{"compound": "PtNi3GeSi3", "space_group": "Pm", "system": "at 9 GPa", "method": "GGA-PBEsol", "theoretical band gap [eV]": 0.0}
{"compound": "KNaH2Te2", "space_group": "Pm", "system": "+1.2% uniaxial strain along [010]", "method": "WC", "mean electron mass [m_e]": 0.30}
{"compound": "orthorhombic TiNiGe2Si2", "space_group": "F222, No. 22", "method": "SevenNet-0 (machine-learned potential)", "remark": "without LO-TO splitting", "top optical phonon [cm-1]": 273}
{"compound": "tetragonal Al2ScInN4", "space_group": "I-4m2, No. 119", "method": "GGA-PBE", "remark": "doubtful", "mean electron mass [m_e]": 0.31}
{"compound": "monoclinic BaFe2P2Cl2", "space_group": "C2/m, No. 12", "method": "GGA-PBEsol", "largest spin moment on one atom [μB]": 1.329}
{"compound": "tetragonal Sr2CaTi2O7", "space_group": "I4mm, No. 107", "method": "PBE+U", "hole mass (harmonic mean over directions) [m_e]": 1.348}
{"compound": "tetragonal NiCoPtAl3", "space_group": "P4mm, No. 99", "method": "GGA-PBEsol", "energy of formation [eV/atom]": -0.7}
{"compound": "monoclinic Pt7Ni", "space_group": "P2/m, No. 10", "system": "biaxially strained by +1% in the (001) plane", "method": "GGA-PBEsol", "density of states within about 0.2 eV of the Fermi level [states/eV per atom]": 1.718, "spin polarisation near the Fermi level [%]": -19.54, "largest spin moment on one atom [μB]": 0.762, "energy relative to the unstrained cell [meV/atom]": 3.563, "mean in-plane stress, positive in tension [GPa]": 3.824}
{"compound": "orthorhombic Ru7Ni3", "space_group": "Amm2, No. 38", "method": "r²SCAN", "density of states within about 0.2 eV of the Fermi level [states/eV per atom]": 1.050}
{"compound": "hexagonal InFeO3", "space_group": "P63/mmc, No. 194", "system": "+5.4% [0001]/[11-20] shear strain", "method": "LDA", "net moment [μB/atom]": 0.5}
{"compound": "B1 InN", "system": "biaxially strained by -1.5% in the (001) plane", "method": "GGA-PBEsol", "lowest optical phonon at the zone centre (negative if imaginary) [cm⁻¹]": 212.0}
{"compound": "cubic HfTa2", "space_group": "Fd-3m, No. 227", "method": "GGA-PBEsol", "volume [Å³/atom]": 19}
{"compound": "ThCo2", "space_group": "Fd-3m", "method": "SevenNet-0 (machine-learned potential)", "energy of formation [eV/atom]": -0.2}
{"compound": "IrCoSi2", "space_group": "P21", "method": "MACE-MPA-0 (machine-learned potential)", "lowest optical phonon at the zone centre (negative if imaginary) [cm⁻¹]": 94.15}
{"compound": "YAlO3", "space_group": "R32", "system": "+2.4% uniaxial strain along [1-100], other dimensions held", "method": "GGA-PBEsol", "mean electron mass [m_e]": 0.46}
{"compound": "SmSbTe", "space_group": "P4/nmm", "system": "+1.5% shear strain between [110] and [001]", "method": "r²SCAN", "density of states within about 0.2 eV of the Fermi level [states/eV per atom]": 0.985, "spin polarisation near the Fermi level [%]": 56.47, "largest spin moment on one atom [μB]": 5.155}
{"compound": "monoclinic TiPt7Si5Ge3", "space_group": "Pm, No. 6", "system": "+1.5% uniaxial deformation along [100]", "method": "LDA", "density of states within about 0.4 eV of the Fermi level [states/eV per atom]": 0.406, "energy relative to the unstrained cell [meV/atom]": 1.480, "uniaxial stress, positive in tension [GPa]": 1.967}
{"compound": "low quartz (SiO2)", "system": "biaxially strained by -4.5% in the (0001) plane", "method": "GGA-PBE", "energy relative to the unstrained cell [meV/atom]": 15.06, "mean in-plane stress, positive in tension [GPa]": -4.590}
{"compound": "B4 ZnO", "system": "under 4 GPa", "method": "GGA-PBEsol", "volume [Å³/atom]": 12, "experiment": "ZnO (P63mc) at ambient pressure: volume 11.90 Å³/atom (293 K, diffraction)"}
{"compound": "hexagonal La2O3", "system": "+3% uniaxial deformation along [11-20]", "method": "GGA-PBE", "theoretical smallest direct gap [eV]": 3.984, "experiment": "La2O3 (C-form, Ia-3): optical gap 5.6 eV (film, onset of strong absorption, UV absorption edge)"}
{"compound": "4H-SiC", "system": "biaxially strained by +1.5% in the (0001) plane", "method": "LDA", "energy relative to the unstrained cell [meV/atom]": 8.584, "mean in-plane stress, positive in tension [GPa]": 8.824}
{"compound": "Eu12Zn6Ge", "space_group": "Im-3", "method": "PBE+U", "energy of formation [eV/atom]": -0.2}
{"compound": "rhombohedral PbCdS2", "space_group": "R3m, No. 160", "method": "GGA-PBE", "theoretical smallest direct gap [eV]": 1.872}
{"compound": "trigonal Ta4WN4Cl4", "space_group": "P3m1, No. 156", "method": "PET-MAD-S 1.6 (machine-learned potential)", "remark": "doubtful: it includes the strain energy of another functional's geometry", "energy of formation [eV/atom]": -0.6}